Compound	Space group	System	measured	Functional	Remark	Result
Cs2LiBiBr6	P4/mmm	-	-	SevenNet-0 (machine-learned potential)	-	volume 38 Å³ per atom
GaBNP	P-6m2	at 1 GPa	-	PBE+D3(BJ)	-	calculated smallest direct gap 0.808 eV
TaNbW2	No. 10	+2% biaxial strain in the (001) plane	-	MACE-MPA-0 (machine-learned potential)	-	energy relative to the unstrained cell 13.89 meV/atom; mean in-plane stress, positive in tension 6.526 GPa
SnGeSeTe	No. 99	-	-	SevenNet-l3i5 (machine-learned potential)	-	lowest optical phonon at the zone centre (negative if imaginary) 40.96 cm⁻¹
CaOsO2Se	No. 123	at 9 GPa	-	GGA-PBE	-	volume 16 Å³ per atom
IrPtGe2	Pmc21	-3.6% biaxial strain in the (010) plane	-	GGA-PBE	-	lattice constant a 3.590 Å; lattice constant b 6.536 Å; lattice constant c 5.403 Å; density 13.95 g/cm³; mean distance to the nearest neighbour 2.473 Å; shortest distance from Ge to its first shell of neighbours 2.464 Å
ZrSiO4	F-43m	-	ZrSiO4 (zircon, tetragonal, I41/amd): bulk modulus 230 GPa (earlier measurement)	GGA-PBE	-	bulk modulus 103 GPa
LaFeSe3	No. 221	-	-	DFT-LDA	-	formation energy -0.9 eV per atom
h-tungsten trioxide	No. 191	-	WO3 (P21/c): formation enthalpy -199 kcal/mol	revPBE	-	formation energy -2.0 eV per atom
AgCd	No. 221	-	-	DFT-LDA	without LO-TO splitting	highest zone-center phonon 145 cm⁻¹
NbSe2 (niobium diselenide)	-	atomically thin sheet, +0.5% biaxial strain in its plane	-	GGA-PBE	-	lowest optical phonon at the zone centre (negative if imaginary) 123.3 cm⁻¹
TaMo	Pm-3m	+3.6% shear strain between [001] and [110]	-	EAM (force field)	-	lowest optical phonon at the zone centre (negative if imaginary) 161.7 cm⁻¹
alpha-cristobalite SiO2	P41212	+2% biaxial strain in the (110) plane	unstrained SiO2 (quartz, P3121): band gap 9.0 eV (approximate)	optB86b-vdW	-	calculated band gap 5.6 eV
RbNaO	P4/nmm	-	-	GGA-PBEsol	-	formation energy -0.9 eV per atom
YGa3Al4N8	No. 8	-	-	DFT-LDA	-	hole mass (harmonic mean over directions) 3.190 m_e
ZrTiSi2	No. 47	at 16 GPa	-	GGA-PBEsol	-	calculated band gap 0.0 eV